Compound & Space group & System & observed & Method & Remark & Volume [Å³/atom] \\
\hline
ordered TiAuIn$_{0.5}$Ga$_{1.5}$ & Fmmm, #69 & - & - & hybrid DFT (HSE06) & - & 16.8 \\
HfSnPtSe$_{6}$ & R3, #146 & at 1.5 GPa & - & HSE06+D3(BJ) & - & 22.4 \\
Zr$_{2}$AsPTeSe & Cm, #8 & - & - & MS-B86bl & - & 21.0 \\
cobalt monosilicide (CoSi) & Pnma, #62 & +0.5% uniaxial strain along [010] & - & GFN1-xTB (tight binding) & doubtful: it relaxed to a cell whose proportions differ from the given one's by over 8% & 12.6 \\
SrCd$_{4}$ & I4/mmm, #139 & - & - & DFT (r2SCAN) & - & 26.7 \\
MnAlIn & Imma & - & - & HSE03 & not the ground state & 21.1 \\
Y$_{2}$NBi & P4/nmm, #129 & - & - & DFT (r2SCAN) & - & 23.4 \\
lithium niobite (LiNbO$_{2}$) & - & -3% uniaxial strain along [11-20] & unstrained LiNbO2 (P63/mmc): volume 9.66 Å³/atom (diffraction) & PET-OMat-S+D3(BJ) (machine-learned potential) & - & 9.4 \\
Rb$_{2}$NaCaF$_{6}$ & Fm-3m, #225 & - & - & mBEEF & - & 18.0 \\
AgCuGa$_{4}$ & P4/mmm, #123 & - & - & MACE-MPA-0 (machine-learned potential) & - & 18.4 \\
YPtInAl4 & P4/mmm & - & - & DFT (PBEsol) & - & 18.9 \\
Ba$_{2}$TlTaO$_{6}$ & Fm-3m, #225 & +0.8% uniaxial strain along [001] & - & hybrid DFT (HSE06) & - & 14.9 \\
HfZrCo4 & F-43m & - & - & hybrid DFT (HSE06) & - & 13.1 \\
NaNCO & R3m, #160 & - & volume 13.93 Å³/atom (diffraction) & hybrid DFT (HSE06) & - & 14.5 \\
ScCu$_{2}$GaO$_{4}$ & P-3m1, #164 & - & - & DFT (r2SCAN) & - & 11.9 \\
KPbIrH$_{6}$ & P3m1, #156 & - & - & PET-OMat-S (machine-learned potential) & doubtful: it relaxed to a cell whose proportions differ from the given one's by over 8% & 15.1 \\
ScNb$_{2}$Si$_{2}$ & P4/mbm, #127 & - & - & OFR2 & - & 16.2 \\
InGa$_{2}$As$_{2}$Sb & Cm, #8 & - & - & hybrid DFT (HSE06) & - & 26.8 \\
Rb$_{2}$PbCd$_{2}$Se$_{4}$ & C2/m, #12 & - & - & DFT (PBEsol) & - & 30.4 \\
Y$_{3}$N & R-3c, #167 & - & - & DFT (PBEsol) & - & 22.6 \\
SrOBr & C2/m & at 6 GPa & - & rVV10 & - & 20.1 \\
Pd$_{4}$Zn$_{2}$AgSn & P4/mmm, #123 & - & - & GAM & doubtful: it relaxed to a cell whose proportions differ from the given one's by over 8% & 16.5 \\
C3Si5 & R3m & - & - & MS-PBEl & - & 12.2 \\
YScIn$_{2}$N$_{4}$ & Pmm2, #25 & -1% uniaxial strain along [001] & - & DFT (r2SCAN) & - & 12.8 \\
Zn$_{3}$PI$_{3}$ & Pm, #6 & - & - & DFT (r2SCAN) & - & 30.0 \\
LiFeF6 & R-3 & - & - & DFT (PBEsol) & - & 11.9 \\
Ti$_{3}$V$_{3}$C$_{2}$N$_{4}$ & P3m1, #156 & - & - & DFT (PBEsol) & - & 9.0 \\
CZTSe (Cu$_{2}$ZnSnSe$_{4}$) & I-42m, #121 & -1.6% uniaxial strain along [110] & unstrained Cu2ZnSnSe4 (I-42m): volume 22.93 Å³/atom (diffraction) & DFT (PBEsol) & - & 22.5 \\
Y2Ni2CSi2 & C2/m & at 1.5 GPa & - & DFT (r2SCAN) & - & 15.3 \\
SrZnAsH & P3m1, #156 & - & - & DFT (PBEsol) & - & 17.9 \\
half-Heusler TiCoSb & F-43m & +1.5% biaxial strain in the (001) plane & - & PET-MAD-S 1.6 (machine-learned potential) & - & 17.0 \\
inverse Heusler Mn$_{2}$FeAl & F-43m, #216 & - & - & DFT (LDA) & doubtful & 10.7 \\